When KLiHgSe2 (potassium lithium mercury selenide) [No. 119] is calculated with PBEsol (remark: without LO-TO splitting), the highest Γ-point phonon frequency is 293 cm⁻¹.
We ran PBEsol on Sc3RuAg2 intermetallic [No. 123] (keeping the Sc3RuPt2 lattice) and found that its density of states N(E) averaged over approximately EF ± 0.2 eV is 0.638 states/eV per atom, its direction-averaged Drude plasma frequency is 5.207 eV, its basal-plane Drude plasma energy ħω_p is 4.990 eV, its c-axis Drude plasma frequency is 5.616 eV, its bulk resistivity × MFP, directional mean is 9.739 10⁻¹⁶ Ω m² and its resistivity–mean free path product in the basal plane is 10.35 10⁻¹⁶ Ω m².
We ran optB86b-vdW on chalcopyrite CuAlSe2 (+2% (100) biaxial strain, out-of-plane dimension fixed) and found that its calculated smallest direct gap is 0.839 eV. Measurements on unstrained CuAlSe2 (I-42d) find a band gap of 2.67 eV (295 K).
When Mg3NSb [Pm-3m] is calculated with TM, the formation energy per atom is -0.68 eV/atom.
We ran HSE06 on SrAsH [P21/m] (remark: without LO-TO splitting) and found that its highest Γ-point phonon frequency is 2002 cm⁻¹.
We ran r²SCAN on GaAl4P2As3 [Imm2] and found that its volume is 21.9 Å^3/atom.
We ran HSE06 on MgPb2Sn2Te5 (magnesium lead tin telluride) [No. 44] and found that its calculated energy band gap is 0.56 eV.
We ran r²SCAN on Sc2TiInO (scandium titanium indium oxide) [No. 123] and found that its magnetic moment per atom is 0.28 Bohr magnetons per atom.
We ran r²SCAN on InSc3O6 (indium scandium oxide) [No. 148] (remark: doubtful) and found that its electron effective mass m* is 1.11 mₑ.
We ran HSE06 on YAsTe [No. 129] and found that its formation energy per atom is -1.33 eV/atom.
We ran mBEEF on La2ScGe2 (lanthanum scandium germanide) [No. 71] and found that its volume is 26.2 Å^3/atom.
When W3Rh5 [Amm2] is calculated with r²SCAN, the volume is 14.3 Å^3/atom.